We ran r2SCAN on rhombohedral AsGa2Al2N5 [R3m] (at the lattice parameters of InGa2Al2N5) and found that its mean nearest-neighbor separation is 1.937 angstrom and its average As-site bond length (4 nearest neighbors) is 2.156 angstrom. We ran HSE06 on Hg2Zn3S3Te2 [Cm] and found that its calculated E_gap is 0.9 eV. We ran AM05 on trigonal Rb3ClI2 [P-3m1] and found that its heat of formation is -1.7 eV atom⁻¹. When hexagonal AgAuAl2O4 [P-6m2] (at 5 GPa) is calculated with sX-LDA, the calculated Eg^dir is 3.369 eV. When Ga3AlPAs3 [Amm2] (+1.5% biaxial strain in the (001) plane) is calculated with HSE06, the lowest Γ-point phonon frequency excluding acoustic modes (imaginary reported as negative) is 67.48 cm⁻¹. We ran HSE06 on rhombohedral YAuSTe [R-3m] and found that its heat of formation is -1.3 eV atom⁻¹. We ran r2SCAN on Cd4Hg2Se2TeS3 [C2] and found that its lowest Γ-point phonon frequency excluding acoustic modes (imaginary reported as negative) is 14.68 cm⁻¹. We ran HSE06 on trigonal K2AgIrCl6 [P-3m1] and found that its heat of formation is -1.3 eV atom⁻¹. When monoclinic AlSiP [Cm] is calculated with r2SCAN, the static εr is 10. When tetragonal LaSb2O4I [P4/mmm] is calculated with SCAN, the electron band mass is 0.21 m0. We ran SevenNet-l3i5+D3(BJ) (machine-learned potential) on orthorhombic LiTiNO [Pmmn] and found that its average volume per atom is 9 Å3/atom. We ran PBEsol on trigonal BaSi2 [P-3m1] (under biaxial strain of +1.5% in the (0001) plane) and found that its average volume per atom is 25 Å3/atom. As measured, unstrained BaSi2 (P-3m1) has a volume of 25.20 Å³/atom (diffraction).